ScGa2AlN4 [Cmmm], +2% biaxial strain in the (010) plane / LDA / computed minimum direct band gap 0.244 eV
Sc2In2AlN5 [R3m, #160], 8 GPa / TASK / computed minimum direct band gap 3.417 eV
beta-TaNO [P21/c] / HSE06 / computed minimum direct band gap 3.350 eV; vs measured: smallest direct gap = 2.67 eV (powder, optical)
Fr2RbH3 [I4/mmm, #139], (100) in-plane biaxial strain of -3%, no out-of-plane cell relaxation / r²SCAN / computed minimum direct band gap 2.469 eV